Computed values

Crystal & Space group & Case & Method & Result & experiment \\
\hline
CuO & P42/mmc & +3% biaxial strain in the (100) plane & GGA-PBE & average DOS within approximately ±0.2 eV of the Fermi level 0.552 states/eV per atom; average Fermi velocity 3.011 10⁵ m/s & - \\
Sr2PbMgNb2O9 & P-3m1 & at 20 GPa & HSE06@PBE & calculated electronic band gap 4.57 eV & - \\
Ge1 Mg2 O6 Si1 & #9 & - & r²SCAN & minimum first-shell coordination distance d$_{min}$ of Si 1.607 Å; longest Si bond length in the first coordination shell 1.667 Å & - \\
Ge2 Nb1 Si4 Ta2 & #5 & - & GGA-PBE & formation energy per atom -0.41 eV atom⁻¹ & - \\
Hf1 Ta1 & #65 & under +3% shear between [001] and [010] & GGA-PBE & mean nearest-neighbor separation 2.952 Å; minimum first-shell coordination distance d$_{min}$ of Ta 2.952 Å; longest Ta bond length in the first coordination shell 2.969 Å & - \\
Ir1 O4 Ti1 & #14 & - & GGA-PBEsol & calculated electronic band gap 0.00 eV & - \\
AuCu2 & P-3m1 & -2% uniaxial strain along [0001] & EAM (force field) & volume 13.1 Å³/atom & - \\
ScAlO3 & C2/m & - & rigid-ion Morse (force field) & bulk modulus B 192 GPa & ScAlO3 (Pnma): bulk modulus = 218 GPa (isothermal equation of state from diffraction to 5.2 GPa) \\
In6P5As & C222 & -2.4% biaxial strain in the (001) plane & r²SCAN & calculated direct gap E$_g$,dir 0.892 eV & - \\
Au1 Cu3 O2 & #166 & - & r2SCAN+D4 & calculated electronic band gap 0.62 eV & - \\
zinc-blende ZnTe & - & biaxial ε$_∥$ = +1%, (001) plane & GGA-PBEsol & volume 28.1 Å³/atom & unstrained ZnTe (F-43m): volume = 28.08 Å³/atom (diffraction) \\
Fe3 Ga1 O1 & #221 & - & r²SCAN & average DOS within approximately ±0.2 eV of the Fermi level 0.648 states/eV per atom; spin polarisation in the vicinity of the Fermi level -23.13 %; largest atomic spin magnetic moment 2.346 μ_B & - \\